Computed values

r2SCAN gives FePd4Ni4 (space group I4/mmm) (+3% biaxial strain in the (110) plane) a volume of 13.1 Å³/atom.
r2SCAN gives Ca3GeO (space group Imma) (+0.75% uniaxial strain along [010]) a volume of 21.0 Å³/atom. When unstrained Ca3GeO (Pm-3m) is measured, the volume is 21.14 Å³/atom (diffraction).
MACE-MPA-0 (machine-learned potential) gives SnGe2Si13 (space group P-42m) (remark: without LO-TO splitting) a top optical phonon of 407 cm-1.
PBEsol predicts that U4Te3O4 (space group I4/mmm, tetragonal) (+4.5% uniaxial strain along [001]) has a largest spin moment on one atom of 1.896 μB, an energy relative to the unstrained cell of 3.947 meV/atom and a uniaxial stress, positive in tension of 0.913 GPa.
rVV10 gives CSe2 (space group P42/mnm, tetragonal) (at 0.5 GPa, started as P42/mnm) a volume of 28.0 Å³/atom.
PBEsol predicts that Ir2CoPtSi2 (space group P3m1, trigonal) has a volume of 13.1 Å³/atom.
MACE-MPA-0 (machine-learned potential) gives SrNiAl2 (space group Cmcm, orthorhombic) a volume of 20.9 Å³/atom.
HSE06 predicts that URuIn5 (space group P4/mmm, tetragonal) (remark: not the ground state) has a calculated band gap of 0.00 eV.